PET-OMat-S (machine-learned potential) run on Ga₃Sc₄N₇ (space group R3m) (remark: without LO-TO splitting) finished: top zone-centre optical mode = 652 cm^-1
PBEsol+DMFT run on Ta2HfMoP4 (space group P3m1) finished: maximum long-time d-shell magnetic moment in the paramagnetic phase = 0.102 Bohr magnetons, max. d-shell μ_inst = 1.740 Bohr magnetons, effective mass enhancement = 1.025
evGW@r2SCAN run on Ga₃BP₄ (space group R3m), uniaxial strain ε = +2% along [0001] finished: computed lowest direct bandgap = 1.852 eV
PBEsol run on zinc-blende CdSe (space group F-43m), uniaxial strain ε = +3% along [110] finished: wavenumber of the lowest-lying optical phonon at the Brillouin zone centre (negative if imaginary) = 161.2 cm^-1
SevenNet-l3i5 (machine-learned potential) run on ZnBaOS (space group P6₃mc) finished: V/N = 22.2 Å³/atom [measured: ZnBaOS (Cmcm): volume 19.47 Å³/atom (240 K, diffraction)]
r2SCAN run on Al₂LaBaGe₂ (space group P-3m1) finished: DOS within ~0.2 eV of EF = 0.401 states/eV per atom, Drude ħω_p (rms average over x, y and z) = 3.124 eV, free-carrier plasma energy in the ab plane = 3.419 eV, ωp ∥ c = 2.429 eV, direction-averaged ρλ = 26.44 10⁻¹⁶ Ω m², ρ0λ within the basal plane = 22.10 10⁻¹⁶ Ω m²
PBEsol run on cinnabar-type CdTe, (10-10) biaxial strain, ε = +2.4% finished: strain energy per atom = 7.335 meV per atom, average in-plane normal stress (+ tensile, − compressive) = 1.578 GPa
HSE06 run on Bi₂Sc₆SbS₃ (space group C2/m), uniaxial strain ε = +1.6% along [010] finished: DOS within ~0.4 eV of EF = 0.382 states/eV per atom, strain energy per atom = 1.836 meV per atom, σ_uniaxial (tensile > 0) = 1.705 GPa
HSE06 run on MgCs₂I₂Cl₂ (space group I4/mmm) finished: V/N = 38.0 Å³/atom
PBEsol run on PtRb₂F₆ (space group Fm-3m) finished: computed lowest direct bandgap = 2.699 eV
vdW-DF3-opt2 run on BiCaTe₃ (space group C2/m) finished: heat of formation = -0.58 eV/atom
PET-OMat-S (machine-learned potential) run on Mg₃BeSe₄ (space group R3m) finished: isotropic shear modulus μ (Hill approximation) = 17.76 GPa, E_VRH = 47.53 GPa, elastic constant C11 = 72.64 GPa, elastic constant C12 = 35.68 GPa, elastic constant C13 = 32.18 GPa, elastic constant C33 = 97.99 GPa
r2SCAN+D3(BJ)-ATM run on In₂CuLiTe₄ (space group I-42m) finished: heat of formation = -0.55 eV/atom
r2SCAN run on Fe3Cu3Sb2As (space group P-6) (remark: not the ground state) finished: density = 7.658 g/cm³, average nearest-neighbor distance = 2.482 Å, lattice constant a = 6.381 Å, c-axis length = 4.161 Å, average of the 10 shortest interatomic distances from the Cu site = 2.729 Å
PET-OMAD-S (machine-learned potential) run on Ru3IrGa4 (space group Im-3m) finished: B0 = 211 GPa
rigid-ion Morse (force field) run on BaMgO2 (space group P3121) finished: structural energy difference relative to the P4/nmm form = 67.40 meV per atom
PBEsol run on In₂Ag₂Se₃Te (space group C2) finished: heat of formation = -0.33 eV/atom
r2SCAN run on NbAg₃SeTe₃ (space group R3m), constrained to the K₃NbSeTe₃ lattice finished: average nearest-neighbor distance = 2.619 Å, average of the 5 shortest interatomic distances from the Ag site = 3.084 Å
r2SCAN+SOC run on Pd₃NiNb₄Ta₄ (space group I4mm), pressure: 1.5 GPa finished: DOS within ~0.4 eV of EF = 0.753 states/eV per atom
HSE06 run on Cu₅Ag (space group P4/mmm), uniaxial strain ε = +1.5% along [110] finished: V/N = 13.0 Å³/atom
r2SCAN+D3(BJ)-ATM run on In₂Cd₃Zn₂S₈ (space group F222) (remark: doubtful: it includes the strain energy of another functional's geometry) finished: ΔH_mix relative to Zn₅In₂S₈ (I-4m2) and Cd₅In₂S₈ (I-4m2) = 7.167 meV per atom
r2SCAN+D3(BJ) run on rhombohedral MoS₂, uniaxial strain ε = +1% along [0001] (remark: without LO-TO splitting) finished: top zone-centre optical mode = 471 cm^-1 [measured: unstrained MoS2 (P63/mmc): highest zone-centre phonon 470 cm⁻¹ (300 K, infrared reflectivity)]
BLYP run on BaPbF6 (space group R-3) (remark: doubtful: it includes the strain energy of another functional's geometry) finished: heat of formation = -2.76 eV/atom
N12 run on In₂Zn₃Se₆ (space group R3) (remark: doubtful: it includes the strain energy of another functional's geometry) finished: heat of formation = -0.55 eV/atom